DFT results

Within G₀W₀@r2SCAN (with r2SCAN's spin-orbit coupling added), Ga4Al2O9 (space group C2/m) is found to have a calculated least direct gap by G0W0 with spin-orbit coupling of 5.81 eV and a calculated excess of the least direct gap over the band gap by G0W0 with spin-orbit coupling of 0.06 eV.
orthorhombic LaSbSe (space group Pnma) was studied in r2SCAN meta-GGA, where its density equals 6.63 g/cm³, its energy above competing phases equals -102 meV/atom, its cohesive energy equals 4.76 eV/atom and its states at Fermi level equals 0.01 per eV per atom.
Within r2SCAN meta-GGA, TiAsTe (space group Immm) is found to have a bulk modulus of 87 GPa.
When CaAl2O4 (P21/c) is measured, the formation enthalpy is -2320 kJ/mol, or -3.44 eV/atom (298 K, thermochemical tables). calcium ferrite-type CaAl$_2$O$_4$ (space group Pnma) was studied in r2SCAN+rVV10, where its formation energy equals -3.38 eV per atom.
Within r2SCAN meta-GGA, hexagonal MnFeAl (space group P6$_3$/mmc) is found to have a shear modulus of 90 GPa and a Young's modulus of 221 GPa.
Within an optimally tuned hybrid (PBE-based), rhombohedral ZnGaPS (space group R3m) is found to have a tuned share of exact exchange at short range of 24.5 % and a spread of the Wannier function that it's tuned on of 3.11 Å².
Within r2SCAN meta-GGA, the (111) surface of LiRuIn2 (space group Fm-3m) is found to have a surface energy of 0.94 J/m².
Within r2SCAN+rVV10, monoclinic Sn$_5$O$_6$ (space group P2$_1$/c) is found to have a density of 6.04 g/cm³, an energy above competing phases of 166 meV/atom and a cohesive energy of 4.52 eV/atom.
monoclinic Pb$_3$TiO$_5$ (space group P2$_1$/m) was studied in r2SCAN+rVV10 (remark: no self-trapped carrier was found), where its hole self-trapping energy equals 0.00 eV.
tetragonal TaMoN (space group P4/nmm) was studied in r2SCAN meta-GGA, where its net magnetic moment equals 0.00 μB per atom.
Within r2SCAN meta-GGA, a Be interstitial defect in hexagonal close-packed nickel is found to have a binding energy of one added Be atom of -1.71 eV, a volume that one added Be atom takes up of 11.0 Å³ and a change of the cell's net moment with one Be atom added of -1.13 μB.
The (010) surface of Sc15IrMo8O48 (space group Fmm2) was studied in r2SCAN meta-GGA (remark: may be polar), where its surface energy equals 0.99 J/m².